Simulation summary

LiYCu₄ intermetallic (F4̄3m) was studied in DFT-PBEsol, where its cell volume per atom equals 14.5 Å³/atom.
Ta₅Mo₂B₄C₄ (Immm) was studied in DFT-PBEsol, where its ρ_calc equals 12.67 g/cm^3 and its total DOS at the Fermi energy equals 0.30 per eV per atom.
Within DFT-PBEsol, LiNbO3-type MgTiO3 (R3c) is found to have a cell volume per atom of 10.2 Å³/atom. Experiment gives MgTiO3 (R-3) a volume of 10.25 Å³/atom (diffraction).
Within r2SCAN, of the electrons alone, the magnesium thallium arsenide MgTlAs (F4̄3m) is found to have a birefringence δ of 0.000 and a refractive index (RI) of 6.672.
Within DFT-PBEsol, MgAg intermetallic (I4₁/amd) is found to have a room-temperature resistivity of 4.5 μΩ-cm. In the lab, MgAg (Pm-3m) shows a resistivity of 4.873 μΩ cm.
Within r2SCAN, of the electrons alone, at long wavelengths, dibismuth triselenide (C2/m) is found to have a birefringence δ of 0.764 and a refractive index (RI) of 3.808.
Within phonons alone in r2SCAN, at 300 K, Li5Cd (P-62m) is found to have a r2SCAN electron mean free path at room temperature of 8.3 nm.
Within r2SCAN+rVV10, Ni₂SbTe₂ (P3̄m1) is found to have a spin polarization of the current (negative for minority spin) of 0.0 %, a root-mean-square Fermi speed ⟨v_F²⟩^(1/2) of 5.02 10⁵ m/s, a lowest plasma frequency ωp along any direction of 2.26 eV, a ρλ product of 14.1 10⁻¹⁶ Ω m², a resistivity times electron mean free path along the axis where the product is smallest of 10.6 10⁻¹⁶ Ω m² and a ρ0λ along the worst transport axis of 42.3 10⁻¹⁶ Ω m².
Within DFT-r2SCAN, C49 zirconium disilicide is found to have a magnetization M of 0.00 μ_B/atom.
Within optB86b-vdW, PbGeBr₂Cl₂ (Pm) is found to have a cell volume per atom of 29.4 Å³/atom.
Within a learned potential, quasi-harmonic to first order, on a structure that the potential relaxed and DFT didn't, Zn₈I₂O₁₅ (P3̄1m) is found to have an average linear thermal expansion coefficient at room temperature (machine-learning potential) of 11.2 ppm/K, an average linear CTE (300–1000 K, MLIP) of 12.7 ppm/K, an average Grüneisen parameter at room temperature from a machine-learning potential of 1.62, an αV KT (300 K, ML potential) of 4.92 MPa/K, an a-axis CTE at room temperature (MLIP) of 12.7 ppm/K and a coefficient of thermal expansion in the b direction at room temperature calculated with a machine learning interatomic potential of 12.7 ppm/K.
the rubidium sodium lutetium fluoride RbNa₂LuF₆ (P4₂) was studied in DFT-r2SCAN, where its magnetization M equals 0.00 μ_B/atom.
indium monobromide (Cmcm) was studied in DD-r2SCANH with spin-orbit coupling, where its excess of the smallest direct bandgap over the fundamental bandgap at the DD-r2SCANH level equals 0.40 eV.
Pb₂CdTeO₆ (R3̄) was studied in DFT-r2SCAN, where its ρ_calc equals 8.83 g/cm^3 and its cohesive energy of the solid equals 3.87 eV atom⁻¹. In the lab, Pb2CdTeO6 (monoclinic) shows a density of 8.932 g/cm³ (calculated from X-ray cell).
Within r2SCAN+rVV10, lithium orthomolybdate (Pmn2₁) is found to have a largest squared coupling factor of the longitudinal thickness mode of 12.1 %, a piezoelectric charge coefficient d33 along the direction of its maximum of 17.6 pC/N, a maximum longitudinal piezoelectric stress coefficient of 0.54 C/m², a maximum effective transverse piezoelectric coefficient e31,f of 0.44 C/m², a largest g33 over all crystal orientations of 303.8 mV m/N and a largest ratio of the squared effective piezoelectric coefficient e31,f to the absolute permittivity of 3.6 GPa.
Within r2SCAN+rVV10, the actinium nickel iodide Ac₂Ni₂I (P6̄m2) is found to have a cell volume per atom of 28.0 Å³/atom.